Task: estimate the MACE-MPA-0 (machine-learned potential) result for rhombohedral ZnIrAs2 in R3m, No. 160.
Answer: volume 22.3 Å³/atom

Q: What does MACE-MPA-0 (machine-learned potential) give for CoNiRh4S8 in F-43m?
A: The E_f is -0.46 eV/atom.

Q: What does PET-OMat-S (machine-learned potential) give for tetragonal IrRhAl2 in P4/mmm, No. 123?
A: The E_f is -1.02 eV/atom.

Task: estimate the HSE06 result for a two-dimensional structure of InS.
Answer: ionization potential (IP) 6.95 eV

Q: What does PBE give for rhombohedral ordered Ge2.5Si0.5N4 in R-3m, No. 166 (ε_biax = -1.5% in the (0001) plane)?
A: The volume is 9.7 Å³/atom.

Q: What does PBE give for W4Co2C in Fd-3m?
A: The volume is 12.9 Å³/atom.

Experiment gives unstrained Ru2Si3 (orthorhombic, Pbcn) a hole mass of 7.5 m_e (derived from temperature dependence of transport, Hall mobility and Seebeck).
Q: What does PBEsol give for tetragonal Ru2Si3 (ε_biax = +1.5% in the (001) plane) (remark: doubtful: the gap is so narrow that the bands may be inverted)?
A: The hole effective mass (harmonic mean over directions) is 0.418 mₑ.

Task: estimate the PBE result for tetragonal Hf3CrC2N2 in P4mm, No. 99 (ε_biax = +0.5% in the (001) plane).
Answer: volume 11.7 Å³/atom

Q: What does PBEsol give for orthorhombic Ni3Al in Pmmn, No. 59 (with the lattice vectors of Cu3Al)?
A: The average nearest-neighbor distance is 2.531 Å and the ⟨d⟩ from the Ni site to its 12 NNs is 2.567 Å.

Task: estimate the GW (G0W0 from PBE) result for rhombohedral Li2NbVF6 in R3, No. 146 (+3.38% shear deformation between [0001] and [11-20]) (remark: doubtful).
Answer: calculated lowest direct bandgap 0.785 eV

Experiment gives unstrained WSe2 (2H, P63/mmc) a smallest direct gap of 1.71 eV (77 K, A exciton transition energy, exciton binding not added).
Q: What does GW (G0W0 from PBE) give for 2H-WSe2 in P6_3/mmc, No. 194 (ε_biax = +0.5% in the (0001) plane) (remark: doubtful)?
A: The calculated lowest direct bandgap is 2.012 eV.

Q: What does PBE give for monoclinic Pt3PdGeSi3 in Pm, No. 6?
A: The DOS near E_F (about ±0.2 eV) is 0.237 states/eV per atom.

Task: estimate the PET-OMat-S (machine-learned potential) result for monoclinic In2AlGaSb4 in Pm, No. 6.
Answer: G_H 22.09 GPa and E_VRH 56.14 GPa

Q: What does PBE give for hexagonal CoAg in P-6m2, No. 187 (non-spin-polarized) (remark: doubtful)?
A: The DOS near E_F (about ±0.4 eV) is 2.063 states/eV per atom.

Task: estimate the PBEsol result for tetragonal La2Bi in I4/mmm, No. 139 (ε_biax = +1.5% in the (001) plane).
Answer: DOS near E_F (about ±0.2 eV) 1.387 states/eV per atom, E_strained − E_unstrained 3.785 meV per atom and half-trace of the in-plane stress tensor (compression negative) 1.349 GPa

Q: What does mBJ give for Na2H4NiSe2O10 in P-1 (+1% biaxial strain in the (100) plane)?
A: The net magnetic moment μ is 0.11 μB/atom.

Experimentally, ScAlO3 (Pnma) has a volume of 9.30 Å³/atom (293 K, diffraction).
Q: What does rigid-ion Morse (force field) give for rhombohedral ScAlO3 in R32, No. 155?
A: The volume is 10.1 Å³/atom.

Task: estimate the r2SCAN result for monoclinic Ge5HfN8 in Pm, No. 6 (remark: doubtful).
Answer: hole effective mass (harmonic mean over directions) 1.650 mₑ

Q: What does SevenNet-l3i5 (machine-learned potential) give for tetragonal CoNi3Al8 in P4/mmm, No. 123?
A: The C44 is 27.16 GPa.

Q: What does B3PW91 give for Al2PAs in P-4m2 (on the lattice of Ga2PAs)?
A: The calculated energy gap is 2.55 eV.

Task: estimate the PBE result for hexagonal HfNb5N6 in P-6m2, No. 187.
Answer: DOS near E_F (about ±0.4 eV) 0.240 states/eV per atom

Q: What does PBE give for monoclinic Ru3Co2Cu in Pm, No. 6 (ε_[010] = -3%, uniaxial)?
A: The net magnetic moment μ is 0.44 μB/atom.

Q: What does MACE-MPA-0 (machine-learned potential) give for orthorhombic ZrWO5 in Pmn2_1, No. 31?
A: The volume is 15.1 Å³/atom.

Task: estimate the PBEsol result for Sr2RuTaO6 in P4/mmm (+0.75% uniaxial strain along [110]).
Answer: volume 12.5 Å³/atom

Q: What does PBE give for trigonal CaCd2As2 in P-3m1, No. 164 (ε_biax = +3% in the (0001) plane, all other strains zero)?
A: The E_strained − E_unstrained is 15.80 meV per atom and the half-trace of the in-plane stress tensor (compression negative) is 3.375 GPa.

Task: estimate the SevenNet-l3i5 (machine-learned potential) result for Na2Mn2CS in P4mm (remark: doubtful: it relaxed to a cell whose proportions differ from the given one's by over 8%).
Answer: E_f -0.32 eV/atom

Q: What does rev-vdW-DF2 give for In2ClI in Amm2 (-0.75% uniaxial strain along [010])?
A: The average electron effective mass is 0.26 mₑ.

Task: estimate the PBE result for rhombohedral LaYAl2O6 in R32, No. 155 (ε_[0001] = -1%, uniaxial).
Answer: volume 10.8 Å³/atom

Q: What does GFN1-xTB (tight binding) give for NbMoSe4 in P-6m2 (remark: doubtful: it relaxed to a cell whose proportions differ from the given one's by over 8%)?
A: The volume is 18.5 Å³/atom.

Measurements on V (Im-3m) find a bulk modulus of 158 GPa.
Q: What does PBE give for V in Im-3m?
A: The compression modulus is 182 GPa.

Q: What does PBE give for monoclinic ordered Hf0.75Ti0.25O2 in P2/m, No. 10 (ε_biax = -0.5% in the (100) plane)?
A: The E_strained − E_unstrained is 0.645 meV per atom and the half-trace of the in-plane stress tensor (compression negative) is -1.535 GPa.

Task: estimate the GW (G0W0 from PBE) result for cubic ordered Mg0.75Zn0.25O in Pm-3m, No. 221 (5 GPa).
Answer: calculated energy gap 4.69 eV